Computed values

BeCO3 [Ama2] by r2SCAN0 → theoretical lowest direct bandgap 9.36 eV, density ρ 2.26 g cm⁻³, decomposition energy (negative if stable) 14 meV atom⁻¹
Al$_{3}$BC [P6$_{3}$/mmc] by r²SCAN → theoretical lowest direct bandgap 1.96 eV
NbNa$_{2}$SbO$_{6}$ [R3] by HSE06 → theoretical lowest direct bandgap 4.52 eV
ilmenite sodium bismuthate by HSE06 → theoretical lowest direct bandgap 2.73 eV
half-Heusler MgNaP [F$\bar{4}$3m] by HSEsol → theoretical lowest direct bandgap 2.37 eV, density ρ 2.09 g cm⁻³, decomposition energy (negative if stable) 96 meV atom⁻¹
CoInCm$_{2}$O$_{6}$ [P2$_{1}$/c] by HSE06 → theoretical lowest direct bandgap 3.61 eV
ZnCsAs [Cmcm] by HSE06 → theoretical lowest direct bandgap 1.73 eV
ClF3 [P-1] by r2SCAN+rVV10 → theoretical lowest direct bandgap 3.21 eV
CoMgF$_{6}$ [P2$_{1}$/c] by r2SCAN+U → theoretical lowest direct bandgap 1.95 eV
SnHfO$_{4}$ [I4$_{1}$/a] by r2SCANh → theoretical lowest direct bandgap 4.80 eV, density ρ 8.90 g cm⁻³, decomposition energy (negative if stable) 89 meV atom⁻¹
CrCl$_{3}$ (chromium(III) chloride) [P6$_{3}$/mcm] by r2SCAN+U+rVV10 → theoretical lowest direct bandgap 2.91 eV; vs experimental value: CrCl3 (monoclinic layered, C2/m): optical gap = 3.1 eV (optical transmission)
FeMnCl$_{4}$ [P2$_{1}$2$_{1}$2] by r²SCAN → theoretical lowest direct bandgap 1.09 eV
CaLiF$_{3}$ [R3c] by HSE06 → theoretical lowest direct bandgap 9.57 eV
Li2YCuAs2 [P3m1] by HSE06 → theoretical lowest direct bandgap 1.58 eV
Zn$_{2}$LiNaN$_{2}$ [P$\bar{4}$m2] by r²SCAN → theoretical lowest direct bandgap 0.37 eV
Bi$_{4}$SnPbCs$_{4}$ [I222] by HSE06 → theoretical lowest direct bandgap 0.83 eV, density ρ 5.46 g cm⁻³, decomposition energy (negative if stable) 39 meV atom⁻¹
InZnLaSrSe$_{5}$ [Cmc2$_{1}$] by HSE06 → theoretical lowest direct bandgap 1.28 eV
CsBF$_{4}$ (cesium tetrafluoroborate) [P4/nmm] by HSE06 → theoretical lowest direct bandgap 9.73 eV, density ρ 3.42 g cm⁻³, decomposition energy (negative if stable) 24 meV atom⁻¹; vs experimental value: CsBF4 (barite type, Pnma): density = 3.305 g/cm³
rock-salt yttrium nitride [Fm$\bar{3}$m] by PBE → theoretical lowest direct bandgap 0.61 eV; vs experimental value: smallest direct gap = 1.45 eV (powder, optical absorption edge)
Ge2TeI2 [R-3m] by HSE06 → theoretical lowest direct bandgap 1.64 eV
CaCs$_{2}$SbI [P4/nmm] by HSE06 → theoretical lowest direct bandgap 2.49 eV
BiKCs$_{2}$F$_{6}$ [Fm$\bar{3}$m] by HSE06 → theoretical lowest direct bandgap 6.44 eV, theoretical band gap with SOC 5.38 eV, density ρ 4.59 g cm⁻³, decomposition energy (negative if stable) 6 meV atom⁻¹
CsAuBiAs [C2221] by HSE06 → theoretical lowest direct bandgap 0.57 eV
Ba2LaBiO6 [P21/c] by HSE06 → theoretical lowest direct bandgap 3.76 eV; vs experimental value: Ba2LaBiO6 (monoclinic double perovskite, C2/m): optical gap = 1.77 eV (powder, diffuse reflectance)